Compound	Space group	System	Functional	Remark	Result	experiment
bct Si	I4/mmm	-	PW91	-	computed minimum direct energy gap 0.451 eV	Si (phase not stated): smallest direct gap 3.4 eV (4.2 K, at Γ point)
trigonal Pb₂PH	P3m1	-	GGA-PBE	-	DOS near E_F (about ±0.2 eV) 0.230 states/eV per atom; Fermi velocity averaged over the Fermi surface 5.208 10⁵ m/s	-
Cu3Ge	P-6m2	-	LAK	-	computed electronic band gap 0.00 eV	-
α-Al2S3	P61	+1% biaxial strain in the (0001) plane	GGA-PBE	-	relative change in the (0001) interplanar spacing -0.628 %	-
berlinite AlPO₄	P3₂21	-	GGA-PBE	-	mean atomic volume 13.7 Å³ per atom	volume 12.86 Å³/atom (diffraction)
trigonal Be₂SbI	P3m1	-	PBE+D3(BJ)	-	VRH shear modulus G 21.43 GPa; VRH Young's modulus 51.27 GPa; elastic stiffness coefficient c11 97.37 GPa; elastic stiffness coefficient c12 39.68 GPa; elastic stiffness coefficient c13 -0.11 GPa	-
orthorhombic ordered Ta₀.₅Nb₀.₅B	Amm2	-	GGA-PBE	-	DOS near E_F (about ±0.2 eV) 0.219 states/eV per atom; Fermi velocity averaged over the Fermi surface 6.087 10⁵ m/s	-
rhombohedral ordered Mg₀.₅Zn₀.₅O	R3̄m	-	GGA-PBE	-	computed electronic band gap 2.39 eV	Mg0.5Zn0.5O (alloy): band gap 4.5 eV (film, metastable solid solution)
trigonal ordered Hf₀.₂Ti₀.₈Se₂	P3̄m1	pressurized to 6 GPa	LDA	-	DOS near E_F (about ±0.4 eV) 0.312 states/eV per atom	-
RhCo	R-3m	-1.5% biaxial strain in the (0001) plane	GGA-PBE	-	mean atomic volume 12.5 Å³ per atom	-
monoclinic ordered NbAs₀.₅P₀.₅	Cm	-2% uniaxial deformation along [001]	PET-OMat-S (machine-learned potential)	-	E(ε) − E(0) 4.121 meV atom⁻¹; uniaxial stress σ (positive in tension) -3.882 GPa	-
VNbP2	P3m1	at 6 GPa	GGA-PBEsol	-	mean atomic volume 17.1 Å³ per atom	-
orthorhombic Co₂TiAg	Pmm2	-	optB88-vdW	doubtful: it includes the strain energy of another functional's geometry	formation energy 0.14 eV per atom	-
orthorhombic Hf₄CN₃	Cmmm	+3% axial strain along [100] at fixed cross-section	GGA-PBEsol	-	DOS near E_F (about ±0.2 eV) 0.255 states/eV per atom; E(ε) − E(0) 15.89 meV atom⁻¹; uniaxial stress σ (positive in tension) 14.25 GPa	-
hexagonal Co₂Pt₂SiGe	P6̄m2	pressurized to 4 GPa	r²SCAN	-	DOS near E_F (about ±0.2 eV) 0.573 states/eV per atom	-
Li3Fe3TeO8	R-3m	-0.8% uniaxial strain along [0001]	r²SCAN+rVV10	-	highest spin magnetic moment among all atomic sites 3.836 μ_B	-